Calculated properties

MgHgSe2 (Pmn21) / HSEsol / calculated band gap: 1.26 eV
Ba3Br2Sn (Immm) / r²SCAN+rVV10 / calculated band gap: 0.00 eV
Ga2SSi (I-42d) / an optimally tuned hybrid with spin-orbit coupling / calculated band gap: 2.13 eV
F5RbTh (Pbcm) / HSE06 hybrid DFT / calculated band gap: 8.84 eV
CuGd3O6 (P-1) / HSE06 hybrid DFT / calculated band gap: 2.17 eV
AlCuSTe (Cc) / DD-r²SCANH with spin-orbit coupling / calculated band gap: 2.68 eV
SbSiTe3 (R-3) / DD-RSH-CAM with spin-orbit coupling / calculated band gap: 0.89 eV [observed: band gap = 0.6 eV (powder, optical absorption edge)]
AgHg2BS4 (I-4) / r2SCAN meta-GGA / calculated band gap: 0.61 eV
MgBe2As2 (P-3m1) / HSE06 hybrid DFT / calculated band gap: 0.95 eV
C3La2N6 (C2/m) / HSE06 hybrid DFT / calculated band gap: 3.80 eV
lanarkite-type dilead molybdate / DD-r²SCANH with spin-orbit coupling / calculated band gap: 4.52 eV [observed: band gap = 4.25 eV (single crystal, optical absorption edge)]
HgIn4Te3 (P-43m) / HSEsol / calculated band gap: 0.00 eV
bridgmanite (magnesium metasilicate) (Pnma) / HSE06 hybrid DFT / calculated band gap: 7.95 eV [observed: MgSiO3 (enstatite, Pbca): band gap = 8.8 eV (300 K, normal-incidence specular reflectance)]
Ba2C6CaN6O6 (R-3) / HSE06 hybrid DFT / calculated band gap: 6.03 eV
Pd20Te7 (R-3) / r2SCAN meta-GGA / calculated band gap: 0.00 eV
Ba2CuIO2 (P2_1/m) / r²SCAN+U+rVV10 / calculated band gap: 3.03 eV